| compound | space group | system | theory | calculated E_g [eV] | experiment |
|---|---|---|---|---|---|
| K2CoI4 | P2_1/m | - | optB88-vdW | 0.58 | - |
| Ni6CdAlC2 | P4/mmm | - | PW91 | 0.00 | - |
| WMo | Cmme | at p = 12 GPa | r2SCAN | 0.00 | - |
| Cu2Cd2N | P4/mmm | at p = 6 GPa | r2SCAN | 0.00 | - |
| GaAl3N4 | P-43m | ε_biax = -1% in the (001) plane | HSE06@PBE | 4.62 | GaAl3N4 (alloy, P63mc): band gap 5.2 eV (film, doped, 295 K, photoluminescence) |
| InGa2Al3P6 | Pm | - | PBE0@PBE | 2.86 | - |
| GeSi2O6 | C222 | - | HSE06@PBE | 6.41 | - |
| CdZnS2 | P3m1 | - | LDA | 1.11 | - |